First-principles data

compound, space group, system, theory, remark, result, observed
PbTiO4, I41md, -, r2SCAN+SOC, -, undoped thermopower S at 900 K with relaxation time inversely proportional to the DOS -806 μV K⁻¹, -
columbite-type zinc metavanadate, -, -, r²SCAN, without LO-TO splitting, highest optical phonon frequency at Γ 930 cm⁻¹, "ZnV2O6 (C2/m): highest zone-centre phonon = 914 cm⁻¹ (powder, Raman)"
Zr3Sn2S8, "C2/m, no. 12", conduction-band electrons, r2SCAN+SOC, "The undoped crystal's own electrons and holes change the coefficient by 10 μV/K or more up to 10¹⁸ per cm³ at 600 K and up to 10¹⁹ at 900 K, and the second set's often at heavier doping and lower temperature too. Those values hang on the gap, and on giving electrons and holes the same relaxation time. r2SCAN usually makes a gap too narrow. HSE06 gives these bands a gap of 1.03 eV", (PF/τ)_max (300 K) 6.5 ×10¹⁰ W/(m K² s); (PF/τ)_max (600 K) 18 ×10¹⁰ W/(m K² s); (PF/τ)_max (900 K) 29 ×10¹⁰ W/(m K² s), -
MgZnS2, "I-42d, no. 122", -, r²SCAN, -, average energy of the polar longitudinal-optic modes 47 meV, -
SrPtTeO6, P312, at 300 K, r²SCAN, -, wavenumber below which vibrational modes carry 50% of the heat current 73 cm⁻¹; wavenumber below which vibrational modes carry 90% of the heat current 171 cm⁻¹, -
Na3VO3S, "R3c, no. 161", conduction-band electrons, HSE06+SOC, "The electrons are so heavy that they may hop rather than move in bands, which the calculation assumes", "S (300 K, doping 1e+18 cm⁻³) -778 μV K⁻¹; S (300 K, doping 1e+19 cm⁻³) -580 μV K⁻¹; S (300 K, doping 1e+20 cm⁻³) -383 μV K⁻¹; S (300 K, doping 1e+21 cm⁻³) -196 μV K⁻¹", -
CaBiO3, R3, at 300 K, r²SCAN, -, wavenumber below which vibrational modes carry 50% of the heat current 43 cm⁻¹; wavenumber below which vibrational modes carry 90% of the heat current 156 cm⁻¹, -
palladium cobalt oxide delafossite, -, -, r2SCAN+U, -, square root of the c-axis mean-square displacement (MSD) of Co at 298 K 0.048 angstrom; u_rms of Co perpendicular to c at 298 K 0.048 angstrom; square root of the c-axis mean-square displacement (MSD) of Pd at 298 K 0.050 angstrom; u_rms of Pd perpendicular to c at 298 K 0.064 angstrom; square root of the c-axis mean-square displacement (MSD) of O at 298 K 0.055 angstrom; u_rms of O perpendicular to c at 298 K 0.061 angstrom, -
MgSc2O4, Fd-3m, electrons, HSE06+SOC, -, "S (600 K, doping 1e+18 cm⁻³) -629 μV K⁻¹; S (600 K, doping 1e+19 cm⁻³) -432 μV K⁻¹; S (600 K, doping 1e+20 cm⁻³) -239 μV K⁻¹; S (600 K, doping 1e+21 cm⁻³) -86 μV K⁻¹", -
MgCd3Te4, "P-43m, no. 215", -, r²SCAN, -, ⟨ε_static⟩ 9.5; mean polar optical phonon energy 22 meV; mean phonon energy 14 meV, -
CaMgTe2, "R-3m, no. 166", -, r2SCAN+SOC, -, intrinsic σ/τ at 900 K 5e-05 ×10¹⁸ per Ω m s, -
Cu2InAlSe4, I-4, -, r²SCAN, signs depend on the cell's orientation, d14 -2.8 pC/N; d15 0.5 pC/N; d31 -0.2 pC/N; d36 -3.6 pC/N, -